Simulation summary

formula; space group; system; functional; remark; result; lab value
trigonal In3NPSb; P3m1; -; DFT (PBEsol); -; V/N 24 Å3/atom; -
rhombohedral GaAlAsSb; R3m; -; PBE+D4; without LO-TO splitting; highest phonon wavenumber at q = 0 (without LO–TO splitting) 363 cm-1; -
orthorhombic ordered Ta0.75Nb0.25C; Fmmm; -; DFT (r2SCAN); -; near-Fermi-level density of states (DOS, window half-width ≈ 0.4 eV) 0.304 states/eV per atom; -
hexagonal Mg2ZnO3; P63/mmc; -; rigid-ion Morse (force field); -; V/N 11 Å3/atom; -
tetragonal ordered AlP0.25As0.75; I-42m; -; HSE06@PBE; -; calculated bandgap 2.0 eV; -
orthorhombic Nb2S5; Pbam; external pressure of 7.5 GPa; DFT (PBEsol); -; "theoretical density 4.255 g/cm³; nearest-neighbor distance averaged over all atoms 2.338 Å; closest interatomic contact involving niobium 2.322 Å"; -
monoclinic aluminum orthotantalate; P2/c; -; DFT (PBEsol); -; V/N 10 Å3/atom; AlTaO4 (C2/m): volume 11.73 Å³/atom (diffraction)
monoclinic Pt3NiSi4; Pm; +2% biaxial (010) strain at constant perpendicular cell length; LAK; -; near-Fermi-level density of states (DOS, window half-width ≈ 0.2 eV) 0.278 states/eV per atom; -
tetragonal CrNbN2; P4/mmm; ε_[001] = -0.8%, uniaxial; MACE-MPA-0 (machine-learned potential); -; "E_strained − E_unstrained 0.839 meV per atom; tension-positive uniaxial stress -3.406 GPa"; -
rock salt yttrium monobismuthide; Fm-3m; -; AM05; -; formation energy from the elements -0.9 eV per atom; formation enthalpy -44 kcal/mol (NaCl type)
tetragonal ordered Ga0.25Al0.75N; P-4m2; under biaxial strain of -1.2% in the (110) plane; DFT (r2SCAN); -; "length of lattice vector a 3.116 Å; c 8.682 Å; theoretical density 4.074 g/cm³; nearest-neighbor distance averaged over all atoms 1.891 Å; shortest bond length from Al to its first coordination sphere 1.880 Å; longest Al–X distance (X = first-shell neighbor) 1.889 Å"; -
monoclinic ordered Al0.25Ga0.75As; Cm; Cm-type order, 46% pairs of dissimilar atoms; GFN1-xTB (tight binding); -; V/N 23 Å3/atom; -
B1 indium mononitride; -; constrained to the ZrN lattice; DFT (PBEsol); -; calculated direct gap E_g,dir 1.552 eV; unstrained InN (P63mc): band gap 0.7 eV (photoluminescence)
Ta3WC4; C2/c; -; RPBE; -; near-Fermi-level density of states (DOS, window half-width ≈ 0.4 eV) 0.317 states/eV per atom; -
orthorhombic ordered In0.5Al0.5N; Pna21; +2% uniaxial deformation along [010], cell otherwise fixed; DFT-LDA; -; average electron effective mass 0.20 mₑ; -
Na5InSe2S2; P21; -; DFT (PBEsol); -; V/N 24 Å3/atom; -